Calculated properties

Formula	Space group	System	Method	Remark	Result	experiment
FeNi2O4	Fd-3m	+1.5% biaxial strain in the (001) plane, other dimensions held	DFT-PBE	doubtful	mean distance to the nearest neighbour 1.872 Å; shortest distance from O to its first shell of neighbours 1.817 Å; longest distance from O to its first shell of neighbours 2.028 Å	-
TaWMo2Se8	#187	(11-20) biaxial strain, ε = -0.5%	PBE+D3(BJ)	-	strain normal to the (11-20) plane 0.164 %	-
GaAlSe3	C2/m	-	PET-MAD-S 1.6 (machine-learned potential)	without LO-TO splitting	top optical phonon 331 cm⁻¹	-
Si3Ge2Sn	#156	-	DFT-PBE	-	volume 24.4 Å³ per atom	-
NiSbS3	-	sheet	HSEsol	doubtful: a missing or small moment may come from starting with too little spin, or none	computed smallest direct gap 1.144 eV	-
layered LiNbO2	-	(11-20) biaxial strain, ε = +2%	AM05	-	hole mass (harmonic mean over directions) 0.668 m_e	-
CsFeS2	#71	+1.5% uniaxial strain parallel to [010]	DFT-r2SCAN	-	volume 30.0 Å³ per atom	unstrained CsFeS2 (Immm): volume 28.79 Å³/atom (diffraction)
Hf3Zr3N4O6	#8	+2% uniaxial strain parallel to [010]	DFT-r2SCAN	-	volume 14.1 Å³ per atom	-
pyrite-type RuS2	#205	-	TPSS	-	computed smallest direct gap 1.015 eV	smallest direct gap 1.85 eV
Nd2Ti2O5Se	P4/mmm	-	DFT-PBEsol	-	density 6.529 g/cm³; mean distance to the nearest neighbour 2.156 Å; lattice constant a 3.937 Å; lattice constant c 8.911 Å; mean distance from the Nd site to its first shell of neighbours 2.744 Å	-
Al2NP	#166	-	MACE-MPA-0 (machine-learned potential)	-	shear modulus (Hill average) 35.35 GPa; Young's modulus (Hill average) 96.22 GPa; elastic constant C11 146.3 GPa; elastic constant C12 104.3 GPa; elastic constant C13 74.85 GPa; elastic constant C33 248.8 GPa	-
Pb3Ge7	#8	-	DFT-PBE	-	energy of formation 0.16 eV per atom	-
Cu4In3AlO8	#12	-	vdW-DF-cx	-	mean electron mass 0.47 electron masses	-
2H-CuAlO2	P63/mmc	at 5 GPa	DFT-PBEsol	without LO-TO splitting	top optical phonon 858 cm⁻¹	CuAlO2 (rhombohedral delafossite, R-3m) at ambient pressure: highest zone-centre phonon 767.2 cm⁻¹ (Raman spectroscopy)
AuAg	#166	-	WC	-	density of states within about 0.2 eV of the Fermi level 0.271 states/eV per atom; mean Fermi velocity 13.78 10⁵ m/s	-
TaSbO5	#107	under 5 GPa pressure	optB86b-vdW	-	computed smallest direct gap 1.983 eV	-